## Hg2Te2Se3S [Cm]
r²SCAN+D3(BJ) results
calculated bandgap: 0.59 eV

## monoclinic YScGe2O7 [#5], -0.8% biaxial strain in the (001) plane
DD-RSH-CAM results
calculated bandgap: 7.93 eV

## trigonal ZrTi2Ni3Si3 [#156], on the lattice of ZrTi2Pt3Si3
DFT-HSE06 results
calculated bandgap: 0.77 eV

## 4H-SnS2, +1.5% biaxial strain in the (0001) plane
PBEsol+D3 results
calculated bandgap: 1.03 eV
observed: unstrained SnS2 (4-layer polytype, P63mc): band gap = 2.22 eV (optical absorption)

## rhombohedral CsNaLiSb [#160]
DFT-HSE06 results
calculated bandgap: 0.70 eV

## trigonal CoAuIn3 [#156], at 9 GPa
optB86b-vdW results
calculated bandgap: 0.00 eV

## ZrCu2In [Pmmm]
r²SCAN+SOC results
calculated bandgap: 0.00 eV

## monoclinic In3Ga3Sb2As3P [#8]
DFT-HSE06 results
calculated bandgap: 0.38 eV

## rhombohedral Sn4Se3Te [#166], on the lattice of Pb4Se3Te
HISS results
calculated bandgap: 0.19 eV

## tetragonal Y3Ga [#123]
DFT-PBEsol results
calculated bandgap: 0.00 eV

## rhombohedral InGa5B2P8 [#160]
DFT-PBEsol results
remark: doubtful: the gap is so narrow that the bands may be crossed or inverted
calculated bandgap: 0.02 eV

## Na3Li5Te4 [P-43m]
DFT-HSE06 results
calculated bandgap: 3.45 eV

## tetragonal Mg2Pd [#139]
DFT-HSE06 results
calculated bandgap: 0.00 eV

## tetragonal CdSiP2 [#122]
LC-ωPBE results
calculated bandgap: 6.30 eV
observed: band gap = 2.2 eV (chalcopyrite, 298 K)

## CaAl2O4 [P21/m], -1.6% biaxial strain in the (001) plane
DSH results
calculated bandgap: 8.75 eV

## monoclinic Li2In2SeS3 [#5]
optB88-vdW results
calculated bandgap: 1.96 eV

## orthorhombic Zn2TiO4 [#74]
HSE12s+SOC results
calculated bandgap: 3.57 eV
observed: Zn2TiO4 (cubic inverse spinel, Fd-3m): optical gap = 3.56 eV (direct Tauc plot, phase assigned within multiphase powder, diffuse reflectance Tauc plot)

## tetragonal LaScRh [#129]
DFT-HSE06 results
calculated bandgap: 0.00 eV

## monoclinic AlGa2P2Sb [#8]
DD-r²SCANH results
calculated bandgap: 1.52 eV

## tetragonal MgZnGa6 [#123]
BLYP results
calculated bandgap: 0.00 eV

## orthorhombic Bi4S4Br2ICl [#42]
rev-vdW-DF2 results
calculated bandgap: 1.13 eV

## SnSi4Ge5 [R3m]
DFT-PBEsol results
calculated bandgap: 0.00 eV

## monoclinic Cs2ScAlTe4 [#5]
mBEEF results
calculated bandgap: 2.40 eV

## monoclinic TaNbC [#8]
AM05 results
calculated bandgap: 0.00 eV

## KInO2 [R-3m]
QSGW results
calculated bandgap: 5.08 eV

## rhombohedral CaIn2PbBr6 [#146]
DFT-PBEsol results
calculated bandgap: 2.80 eV

## cubic MnRhBi [#216]
DFT-HSE06 results
calculated bandgap: 0.00 eV

## ScCuSe2 [P-421m]
DFT-HSE06 results
calculated bandgap: 1.61 eV

## CaZnP [C2/m], +3% uniaxial strain along [010], other dimensions held
MS-PBEl results
calculated bandgap: 0.85 eV

## tetragonal SnPbTi2O6 [#107]
DFT-HSE06 results
calculated bandgap: 2.22 eV

## cubic RbTaF3 [#221], -2.25% biaxial strain in the (001) plane, other dimensions held
DFT-HSE06 results
calculated bandgap: 0.00 eV

## cubic SrLaPdIn [#216]
DFT-PBEsol results
calculated bandgap: 0.00 eV